orthorhombic ZrTi2Ni (Cmcm, no. 63) by r²SCAN => formation enthalpy -0.2 eV atom⁻¹
monoclinic Rb2TeSe4 (C2/m, no. 12) by r²SCAN+rVV10 => formation enthalpy -0.7 eV atom⁻¹
AcSi (Pnma) by r²SCAN => formation enthalpy -0.6 eV atom⁻¹
orthorhombic Sc7Ni2Te2 (Imm2, no. 44) by r²SCAN => formation enthalpy -0.7 eV atom⁻¹
tetragonal CeFe4B4 (P4_2/n, no. 86) by r²SCAN => formation enthalpy -0.3 eV atom⁻¹
Tl2SnAs2Se6 (P-3) by r²SCAN+rVV10 => formation enthalpy -0.3 eV atom⁻¹
Cu3TiSe4 (P-43m) by r²SCAN => formation enthalpy -0.6 eV atom⁻¹
trigonal TaMn3 (P3m1, no. 156) by r²SCAN => formation enthalpy 0.0 eV atom⁻¹
IrCuB (Fdd2) by r²SCAN => formation enthalpy -0.2 eV atom⁻¹
tetragonal FeNi9Ga2 (P4/mmm, no. 123) by r²SCAN => formation enthalpy -0.2 eV atom⁻¹
1T-ZrTe2 (P-3m1) by r²SCAN+rVV10 => formation enthalpy -1.1 eV atom⁻¹ [expt.: formation enthalpy -294.1 kJ/mol (powder, 298.15 K, fluorine combustion calorimetry)]
Mn3O4 (I41/amd) by r²SCAN => formation enthalpy -2.1 eV atom⁻¹ [expt.: formation enthalpy -1387 kJ/mol, or -2.054 eV/atom (298 K)]